Calculated properties

According to HSE06, Pb3Mg2S3Se2 (space group Imm2) has an a of 4.019 angstrom, a b lattice parameter of 5.856 angstrom, a cell length c of 20.65 angstrom, a mass per unit volume of 6.317 g/cm³, a mean distance to the closest neighbouring atom of 2.751 angstrom and a shortest Se–neighbor distance in the first coordination shell of 2.871 angstrom.
Measurements on InTi3N (Pm-3m) find a = 4.19 Å (powder) and a density of 6.15 g/cm³ (cubic, X-ray density). According to r2SCAN, antiperovskite InTi3N has an a of 4.188 angstrom, a mass per unit volume of 6.160 g/cm³, a mean distance to the closest neighbouring atom of 2.267 angstrom, a shortest In–neighbor distance in the first coordination shell of 2.961 angstrom and a largest In–ligand distance in the first coordination shell of 2.961 angstrom.
At the HSE06 level, ZnCu2SiS2Se2 (space group Fmm2) shows an a of 7.556 angstrom, a b lattice parameter of 7.692 angstrom, a cell length c of 10.90 angstrom, a mass per unit volume of 4.641 g/cm³, a mean distance to the closest neighbouring atom of 2.254 angstrom and a shortest Zn–neighbor distance in the first coordination shell of 2.405 angstrom.
According to HSE06, Ga2TeSe4 (space group I4/m) has an a of 7.672 angstrom, a cell length c of 6.448 angstrom, a mass per unit volume of 5.101 g/cm³, a mean distance to the closest neighbouring atom of 2.486 angstrom, a shortest Ga–neighbor distance in the first coordination shell of 2.431 angstrom and a largest Ga–ligand distance in the first coordination shell of 2.431 angstrom.
At the r2SCAN+D3(BJ) level, KOsOCl4 (space group C2/m) shows an a of 12.13 angstrom, a b lattice parameter of 3.706 angstrom, a cell length c of 7.224 angstrom, a mass per unit volume of 4.170 g/cm³, a mean distance to the closest neighbouring atom of 2.316 angstrom and a conventional unit cell angle β of 108.3 degrees.
According to PBEsol, the rubidium lithium nickel fluoride Rb2LiNiF6 (space group Fm-3m) (spins alternating (001) planes) has an a of 8.101 angstrom, a mass per unit volume of 4.381 g/cm³ and a mean distance to the closest neighbouring atom of 2.097 angstrom.
According to r2SCAN, Ti4CrN5 (space group I4/mmm) has an a of 2.990 angstrom, a cell length c of 21.08 angstrom, a mass per unit volume of 5.524 g/cm³ and a mean distance to the closest neighbouring atom of 2.088 angstrom.
According to r2SCAN, Ti2IrPtCu2Al2 (space group P-4m2) has an a of 4.305 angstrom, a cell length c of 6.090 angstrom, a mass per unit volume of 9.769 g/cm³ and a mean distance to the closest neighbouring atom of 2.629 angstrom.
According to r2SCAN, the zirconium nitride Zr3N2 (space group R-3c) has an a of 5.649 angstrom, a cell length c of 15.72 angstrom, a mass per unit volume of 6.921 g/cm³ and a mean distance to the closest neighbouring atom of 2.268 angstrom.
According to r2SCAN, TiSn3S6Se2 (space group C2) (at 0.5 GPa) has an a of 12.58 angstrom, a b lattice parameter of 7.366 angstrom, a cell length c of 7.361 angstrom, a mass per unit volume of 4.442 g/cm³, a mean distance to the closest neighbouring atom of 2.516 angstrom and a shortest S–neighbor distance in the first coordination shell of 2.389 angstrom.
According to HSE06, the yttrium scandium oxide Y3ScO6 (space group R-3) has an a of 9.421 angstrom, a cell length c of 10.96 angstrom, a mass per unit volume of 4.823 g/cm³, a mean distance to the closest neighbouring atom of 2.150 angstrom, a shortest O–neighbor distance in the first coordination shell of 2.103 angstrom and a largest O–ligand distance in the first coordination shell of 2.332 angstrom.
At the r2SCAN level, RuCoSi4 (space group R-3m) (at 10 GPa) shows an a of 3.712 angstrom, a cell length c of 39.29 angstrom, a mass per unit volume of 5.787 g/cm³, a mean distance to the closest neighbouring atom of 2.295 angstrom, a shortest Si–neighbor distance in the first coordination shell of 2.210 angstrom and a largest Si–ligand distance in the first coordination shell of 2.634 angstrom.